With r2SCAN, we obtain for PdCoTi4 (P4/mmm, no. 123) a net spin moment of 0.1 μB/atom.
With PBEsol, we obtain for InAlGaPdIr2Ta3 (Pm, no. 6) (+1.5% [001] uniaxial strain) a volume of 16 Å^3/atom.
With PET-OMat-S (machine-learned potential), we obtain for GdSb2 (P4/nmm, no. 129) a volume of 28 Å^3/atom.
With PET-MAD-S 1.6 (machine-learned potential), we obtain for cubic perovskite BTO a volume of 13 Å^3/atom. When BaTiO3 (Pm-3m) is measured, the volume is 12.86 Å³/atom (diffraction).